Calculated properties

Within PBEsol, ScCu₂GaO₄ (space group P3̄m1, trigonal) (+2.25% biaxial strain in the (0001) plane) is found to have a mean atomic volume of 12 Å³/atom.
rhombohedral Al₄C₃ (-4.5% uniaxial strain along [1-100]) was studied in PBEsol, where its mean atomic volume equals 11 Å³/atom. As measured, unstrained Al4C3 (R-3m) has a volume of 11.42 Å³/atom (diffraction).
B2 RuSi was studied in PBEsol, where its mean atomic volume equals 12 Å³/atom.
Zn₂PSe₄ (space group I4̄2m, tetragonal) was studied in PBEsol, where its mean atomic volume equals 23 Å³/atom.
Within SG4, Ga₂AlNAs₂ (space group P3m1, trigonal) is found to have a mean atomic volume of 19 Å³/atom.
RbF2 (space group I4/mmm) was studied in PET-MAD-S 1.6 (machine-learned potential), where its mean atomic volume equals 19 Å³/atom.
Within PET-OMAD-S (machine-learned potential), Ti₆PdAg (space group Pm3̄, cubic) is found to have a mean atomic volume of 16 Å³/atom.
LiIrIn₂ (space group Fm3̄m, cubic) was studied in PET-OMAD-S (machine-learned potential), where its mean atomic volume equals 17 Å³/atom. As measured, it has a volume of 16.88 Å³/atom (diffraction).